r2SCAN+rVV10 gives Na3B3O4(OH)4 (Cc) a magnetization M of 0.00 Bohr magnetons per atom.

DFT (r2SCAN) gives B3Re6W (P63mc) a volume per atom of 12.0 Å3/atom.

DFT (r2SCAN) gives MnNiSe2 (C2) a formation energy ΔEcp relative to the most competing phases of 66 meV per atom.

r2SCAN+U gives LiNiRuO4 (P2/m) a magnetization M of 0.00 Bohr magnetons per atom.

r2SCAN+U+rVV10 predicts that Tl2NiFeCl6 (P4/mmm) has a formation energy per atom of -1.14 eV/atom.

PBEsol+DMFT at 600 K, paramagnetic gives LiNiO2 (C2/m) (double counting: following, kelvin: 600) a calculated energy gap of the paramagnetic state from dynamical mean-field theory of 0.0 eV, a maximum persistent local magnetic moment along one axis in the paramagnetic state (DMFT) of 1.0 Bohr magnetons and a maximum instantaneous local moment along a single axis (DMFT) of 1.34 Bohr magnetons. Measurements on LiNiO2 (R-3m) find a band gap of 0.4 eV (powder).

DFT (PBE) gives F6MnNi (Fm-3m) a calculated electronic band gap of 0.98 eV.

r2SCAN+rVV10 gives NaMg4As3 (R-3m) a volume per atom of 22.9 Å3/atom.

DFT (r2SCAN) gives Cl2CrGa2S2 (Cm) a formation energy per atom of -1.04 eV/atom.

DFT (r2SCAN) predicts that CrK3Mn2P3 (C2/m) has a volume per atom of 22.7 Å3/atom.

r2SCAN+rVV10 predicts that AgBeP (F-43m) has a volume per atom of 14.4 Å3/atom.

r2SCAN+rVV10 gives xenotime-type AsO4Sc a volume per atom of 11.4 Å3/atom.

hybrid DFT (HSE06) gives AlCuO4Sr2 (P4/mmm) a calculated minimum direct band gap of 3.36 eV.

DFT (PBE) predicts that B2Cr2Ga2Ni3 (Cmmm) has a formation energy per atom of -0.36 eV/atom.

hybrid DFT (HSE06) gives Br2NbSe (C2/m) a calculated minimum direct band gap of 1.71 eV.

DFT (r2SCAN) gives FeK2Li3O4 (P21/c) a crystallographic density Dx of 2.94 g/cm³, a formation energy ΔEcp relative to the most competing phases of -10 meV per atom and a cohesive energy Ec of 4.09 eV/atom.

DFT (r2SCAN) predicts that OTi2 (R3) has a crystallographic density Dx of 5.09 g/cm³, a formation energy ΔEcp relative to the most competing phases of 19 meV per atom, a cohesive energy Ec of 6.04 eV/atom and a density of states at the Fermi energy of 0.33 per eV per atom. In experiments on OTi2 (hexagonal, P-3m1), the density is 5 g/cm³ (X-ray density).

DFT (r2SCAN) predicts that CuAl (P4/mmm) has a crystallographic density Dx of 5.82 g/cm³, a formation energy ΔEcp relative to the most competing phases of 70 meV per atom, a cohesive energy Ec of 3.91 eV/atom and a density of states at the Fermi energy of 0.27 per eV per atom. In the lab, CuAl (η, C2/m) shows a density of 5.31 g/cm³.

PBEsol, harmonic gives BaLiO4P (P31c) a lowest zone-centre optic phonon wavenumber calculated with PBEsol (negative when imaginary) of 41 1/cm, a highest Γ-point phonon frequency without LO-TO splitting (PBEsol) of 1065 1/cm, a minimum phonon wavenumber over wave vectors that double the unit cell (DFT-PBEsol, negative when imaginary) of 51 1/cm, a PBEsol frequency of the most unstable phonon mode (negative, or 0 if no mode is unstable) of 0 1/cm, a maximum lattice vibrational frequency at the PBEsol level of 1087 1/cm and an average phonon frequency (PBEsol) of 430 1/cm.

DFT (r2SCAN) predicts that Si (Ia-3) has a volume per atom of 18.3 Å3/atom. Experimentally, it has a volume of 18.26 Å³/atom (diffraction).

DFT (r2SCAN) predicts that BaSr2As2 (Pnma) has a crystallographic density Dx of 4.47 g/cm³, a formation energy ΔEcp relative to the most competing phases of 50 meV per atom and a cohesive energy Ec of 3.58 eV/atom.

DFT (PBE) gives CuKPtS3 (Cmcm) a magnetization M of 0.00 Bohr magnetons per atom.

DFT (r2SCAN) predicts that CoCuP2Sr (P4/nmm) has a maximum magnetic moment on an individual atom of 0.64 Bohr magnetons, a spontaneous magnetization of 0.08 T, a spin polarization ratio at the Fermi energy (absolute value) of 14 % and an E(lowest non-FM order) − E(FM) of 0.0 meV per magnetic atom.

DFT (r2SCAN) predicts that Ga3Zr2 (Fdd2) has a bulk modulus K of 122 GPa.